DFT results

Task: estimate the MACE-MPA-0 (machine-learned potential) result for LaTlS₂ (space group Imma, No. 74).
Answer: volume 28.3 Å³ per atom

Q: What does PET-OMAD-S (machine-learned potential) give for ordered Ta₀.₅Nb₀.₅C (space group C2/m, No. 12) (C2/m configuration)?
A: The volume is 11.0 Å³ per atom.

Task: estimate the WC result for Li₂CdSTe (space group P3m1, No. 156) (+3% (0001) biaxial strain).
Answer: volume 22.5 Å³ per atom

Q: What does PET-OMat-S (machine-learned potential) give for TiTa2CrN4 (space group R3m)?
A: The volume is 10.0 Å³ per atom.

Task: estimate the HSE06+D3 result for C₄H₆O₂S₂ (space group P1̄, No. 2).
Answer: volume 10.9 Å³ per atom
In the lab, C4H6O2S2 (P-1) shows a volume of 10.92 Å³/atom (153 K, diffraction).

Q: What does DFT-r2SCAN give for ZnSiO3 (space group Amm2)?
A: The volume is 13.0 Å³ per atom.
When ZnSiO3 (C2/c) is measured, the volume is 11.05 Å³/atom (diffraction).

Q: What does MS0 give for L12 TaCo3 (space group Pm-3m)?
A: The volume is 11.5 Å³ per atom.
Experimentally, it has a volume of 12.36 Å³/atom (diffraction).

Q: What does DFT-r2SCAN give for Mg₂TiO₄ (space group Imma, No. 74) (-2.4% (010) biaxial strain)?
A: The volume is 10.3 Å³ per atom.